Computed values

lutetium pyrosilicate (space group C2/m), -3% (100) biaxial strain by hybrid DFT (HSE06) -> computed Eg (direct) 6.447 eV [experimental value: unstrained Lu2Si2O7 (C2/m): optical gap = 7.15 eV (10 K, exciton peak in synchrotron VUV luminescence excitation)]
Ga3Al5Sb8 (space group R3m) by hybrid DFT (HSE06) -> computed Eg (direct) 1.125 eV
InGaB3P5 (space group Cm) by DFT-LDA (remark: doubtful: the gap is so narrow that the bands may be crossed or inverted) -> computed Eg (direct) 0.338 eV
ordered PbSe0.25Te0.75 (space group P4/mmm) by HISS -> computed Eg (direct) 0.821 eV
bismuth selenide (space group P21/m), -4.5% (100) biaxial strain by r2SCANh+SOC -> computed Eg (direct) 1.198 eV, energy difference ΔE with respect to the unstrained lattice 22.92 meV/atom, mean in-plane stress (negative in compression) -2.022 GPa [experimental value: unstrained Bi2Se3 (trigonal layered, R-3m): band gap = 0.2 eV (optical measurement)]
silver carbonate (space group P21/m), -0.75% (010) biaxial strain by vdW-DF3-opt1 -> computed Eg (direct) 1.153 eV
GaNbF6 (space group Fm-3m) by RS-DDH -> computed Eg (direct) 7.003 eV
Y2SSe2 (space group Immm) by DD-r2SCANH -> computed Eg (direct) 2.732 eV
wurtzite silicon carbide, uniaxial [1-100] strain of -1.6% by B1WC -> computed Eg (direct) 5.056 eV [experimental value: unstrained SiC (3C, F-43m): smallest direct gap = 6.0 eV (298 K)]
h-BN (space group P63/mmc), +3% shear strain between [1-100] and [0001] by hybrid DFT (HSE06) -> computed Eg (direct) 5.893 eV [experimental value: BN (hexagonal (layered), P63/mmc): smallest direct gap = 6.42 eV (film, 300 K, photocurrent excitation spectroscopy)]
6H-cadmium iodide (space group P3m1) by hybrid DFT (HSE06) -> computed Eg (direct) 3.425 eV [experimental value: CdI2 (P63mc): smallest direct gap = 3.8 eV (at an unstated temperature, by optical reflectivity, on a single crystal)]
Rb2TiCl4Br2 (space group I4/mmm) by DFT (PBEsol) -> computed Eg (direct) 1.764 eV
CaZn3SeTe3 (space group R3m) by GW (G0W0@HSE06) -> computed Eg (direct) 2.729 eV
ordered Ga0.2In0.8P0.4As0.6 (space group Imm2), +1% (001) biaxial strain by HISS -> computed Eg (direct) 1.240 eV, energy difference ΔE with respect to the unstrained lattice 1.678 meV/atom, mean in-plane stress (negative in compression) 1.030 GPa
ordered In0.5Al0.5N (space group P3m1) by hybrid DFT (HSE06) -> computed Eg (direct) 2.167 eV [experimental value: In0.5Al0.5N (alloy, wurtzite, P63mc): optical gap = 2.56 eV (film, sputtered on sapphire, degenerate n-type 10^20-10^21 cm-3, Burstein-Moss shifted)]
ordered Ga0.25Al0.75N (space group C2/m), (001)-plane biaxial strain: -3%, cell clamped out of plane by DFT (PBEsol) -> computed Eg (direct) 4.093 eV [experimental value: Ga0.25Al0.75N (alloy, wurtzite, P63mc): band gap = 5.25 eV (film, 300 K, deep-UV photoluminescence)]